First-principles data

* Ta (Im-3m): MS2 density of states N(E) averaged over approximately EF ± 0.2 eV 1.293 states/eV per atom, mean magnitude of the group velocity on the Fermi surface 6.172 10⁵ m/s
* MoReSe4, 2D sheet: DFT-r2SCAN density of states N(E) averaged over approximately EF ± 0.2 eV 0.455 states/eV per atom
* niccolite (NiAs), biaxial ε∥ = -1.6%, (0001) plane: DFT-PBE density of states N(E) averaged over approximately EF ± 0.2 eV 0.546 states/eV per atom, energy difference ΔE with respect to the unstrained lattice 5.071 meV atom⁻¹, mean in-plane normal stress in the tension-positive convention -3.668 GPa
* orthorhombic NiGe, +1.5% equibiaxial strain in (001), other strain components zero: DFT-PBE density of states N(E) averaged over approximately EF ± 0.2 eV 0.331 states/eV per atom, energy difference ΔE with respect to the unstrained lattice 5.769 meV atom⁻¹, mean in-plane normal stress in the tension-positive convention 4.468 GPa
* TaVFe2 (P4/mmm): DFT-PBE density of states N(E) averaged over approximately EF ± 0.2 eV 0.977 states/eV per atom, mean magnitude of the group velocity on the Fermi surface 2.712 10⁵ m/s, spin polarization P close to the Fermi level -11.74 %, largest atomic spin magnetic moment 0.193 Bohr magnetons
* LaPd5 (P6/mmm): DFT-PBEsol (remark: doubtful: the average over energy may be far from the value at the Fermi level itself, and can even change the other way) density of states N(E) averaged over approximately EF ± 0.2 eV 0.805 states/eV per atom
* MoMn5Ir2 (Amm2), biaxial ε∥ = +1.6%, (010) plane: DFT-PBEsol density of states N(E) averaged over approximately EF ± 0.2 eV 1.141 states/eV per atom, energy difference ΔE with respect to the unstrained lattice 11.15 meV atom⁻¹, mean in-plane normal stress in the tension-positive convention 9.285 GPa
* In3NPAs (P3m1), uniaxial strain ∥ [0001]: -0.75%: DFT-PBEsol density of states N(E) averaged over approximately EF ± 0.2 eV 0.125 states/eV per atom
* SrCuO2 (Cmcm), -1.5% biaxial strain in the (001) plane: DFT-r2SCAN density of states N(E) averaged over approximately EF ± 0.2 eV 0.171 states/eV per atom
* hexagonal NiTe, biaxial ε∥ = -0.5%, (0001) plane: PW91 density of states N(E) averaged over approximately EF ± 0.2 eV 0.588 states/eV per atom, mean magnitude of the group velocity on the Fermi surface 4.961 10⁵ m/s, energy difference ΔE with respect to the unstrained lattice 0.369 meV atom⁻¹, mean in-plane normal stress in the tension-positive convention -0.763 GPa
* Li2AgIn (F-43m): DFT-PBE density of states N(E) averaged over approximately EF ± 0.2 eV 0.327 states/eV per atom, mean magnitude of the group velocity on the Fermi surface 10.23 10⁵ m/s, unscreened plasma energy averaged over polarisation directions 7.274 eV, ρ0λ averaged over transport directions 9.892 10⁻¹⁶ Ω m²
* Ta2CrN3 (P-6): DFT-PBE density of states N(E) averaged over approximately EF ± 0.2 eV 0.392 states/eV per atom, spin polarization P close to the Fermi level 71.45 %, largest atomic spin magnetic moment 1.490 Bohr magnetons
* B20 MnSi (P213), uniaxial strain ∥ [110]: +1.2%: DFT (LDA) density of states N(E) averaged over approximately EF ± 0.2 eV 0.661 states/eV per atom, spin polarization P close to the Fermi level -42.14 %, largest atomic spin magnetic moment 1.094 Bohr magnetons; vs expt.: unstrained MnSi (cubic B20, P213): ordered moment 0.4 μB (for Mn, 0 K)
* body-centered cubic W: DFT (LDA) density of states N(E) averaged over approximately EF ± 0.2 eV 0.479 states/eV per atom, mean magnitude of the group velocity on the Fermi surface 8.404 10⁵ m/s, shear modulus (VRH average) 159.4 GPa, E_VRH 413.0 GPa, elastic constant C11 566.0 GPa, elastic constant C12 222.4 GPa; vs expt.: shear modulus 160.6 GPa (293 K), Young's modulus 400 GPa (wire), C11 522.4 GPa (single crystal, 300 K), C12 204.5 GPa (single crystal, 300 K, adiabatic)
* Ti (P6/mmm), P = 3 GPa: DFT-r2SCAN density of states N(E) averaged over approximately EF ± 0.2 eV 0.794 states/eV per atom
* PbSi2Ge3 (P3m1), +2.25% biaxial strain in the (0001) plane, other dimensions held: DFT-PBEsol density of states N(E) averaged over approximately EF ± 0.2 eV 0.143 states/eV per atom
* Ta2Nb3P5 (Immm): DFT-PBEsol density of states N(E) averaged over approximately EF ± 0.2 eV 0.628 states/eV per atom
* Ag3CuNi2Sn2 (Pm): DFT (LDA) (remark: doubtful: the average over energy may be far from the value at the Fermi level itself, and can even change the other way) density of states N(E) averaged over approximately EF ± 0.2 eV 0.449 states/eV per atom
* Sr2N (R-3m), uniaxial strain ∥ [0001]: +0.5%: DFT-PBE density of states N(E) averaged over approximately EF ± 0.2 eV 0.323 states/eV per atom, mean magnitude of the group velocity on the Fermi surface 4.636 10⁵ m/s, energy difference ΔE with respect to the unstrained lattice 0.098 meV atom⁻¹, stress along the uniaxial loading direction (positive for tension) 0.212 GPa
* Ag2Cu2Al (R3m): DFT-PBE density of states N(E) averaged over approximately EF ± 0.2 eV 0.289 states/eV per atom
* rock-salt InAs (Fm-3m): RPBE density of states N(E) averaged over approximately EF ± 0.2 eV 0.621 states/eV per atom, mean magnitude of the group velocity on the Fermi surface 7.812 10⁵ m/s, shear modulus (VRH average) 24.84 GPa, E_VRH 65.00 GPa, elastic constant C11 116.6 GPa, elastic constant C12 26.51 GPa; vs expt.: InAs (F-43m): shear modulus 28 GPa, Young's modulus 74 GPa
* HfAu2 (I4/mmm): rSCAN density of states N(E) averaged over approximately EF ± 0.2 eV 0.460 states/eV per atom, mean magnitude of the group velocity on the Fermi surface 3.141 10⁵ m/s
* GeSi3C3Sn (Cm), +0.75% biaxial strain in the (001) plane: DFT-PBEsol density of states N(E) averaged over approximately EF ± 0.2 eV 0.128 states/eV per atom, energy difference ΔE with respect to the unstrained lattice 1.366 meV atom⁻¹, mean in-plane normal stress in the tension-positive convention 1.970 GPa
* NiCu3 (Cmmm), P = 3 GPa: vdW-DF-cx density of states N(E) averaged over approximately EF ± 0.2 eV 0.500 states/eV per atom, mean magnitude of the group velocity on the Fermi surface 5.565 10⁵ m/s
* HfAl (P4/mmm): DFT-PBEsol density of states N(E) averaged over approximately EF ± 0.2 eV 0.725 states/eV per atom, mean magnitude of the group velocity on the Fermi surface 5.212 10⁵ m/s, shear modulus (VRH average) 65.14 GPa, E_VRH 164.4 GPa, elastic constant C11 191.2 GPa, elastic constant C12 77.83 GPa
* TiYO3 (P3m1), P = 10 GPa: DFT-PBEsol density of states N(E) averaged over approximately EF ± 0.2 eV 0.402 states/eV per atom, spin polarization P close to the Fermi level 84.53 %, largest atomic spin magnetic moment 0.826 Bohr magnetons; vs expt.: TiYO3 (Pnma) at ambient pressure: ordered moment 0.77 μB (powder, for Ti, low temperature, neutron diffraction)
* TiBiFe2O6 (R3): DFT-PBEsol density of states N(E) averaged over approximately EF ± 0.2 eV 0.778 states/eV per atom, spin polarization P close to the Fermi level 17.93 %, largest atomic spin magnetic moment 3.539 Bohr magnetons
* CuZnSe2 (Pmc21): AM05 density of states N(E) averaged over approximately EF ± 0.2 eV 0.643 states/eV per atom
* RuOS (Cmmm): DFT-PBE density of states N(E) averaged over approximately EF ± 0.2 eV 0.666 states/eV per atom
* TiWN (P3m1): RPBE density of states N(E) averaged over approximately EF ± 0.2 eV 0.440 states/eV per atom, mean magnitude of the group velocity on the Fermi surface 5.137 10⁵ m/s
* Zn2FeSi (Fm-3m), on the lattice of Co2FeSi: DFT-PBE density of states N(E) averaged over approximately EF ± 0.2 eV 0.678 states/eV per atom, mean magnitude of the group velocity on the Fermi surface 3.638 10⁵ m/s, spin polarization P close to the Fermi level -25.81 %, largest atomic spin magnetic moment 0.913 Bohr magnetons, unscreened plasma energy averaged over polarisation directions 4.862 eV, ρ0λ averaged over transport directions 8.453 10⁻¹⁶ Ω m²
* NiSi (Pmmn), -2.25% strain along [100], no Poisson relaxation: LDA (VWN) density of states N(E) averaged over approximately EF ± 0.2 eV 0.266 states/eV per atom, mean magnitude of the group velocity on the Fermi surface 5.925 10⁵ m/s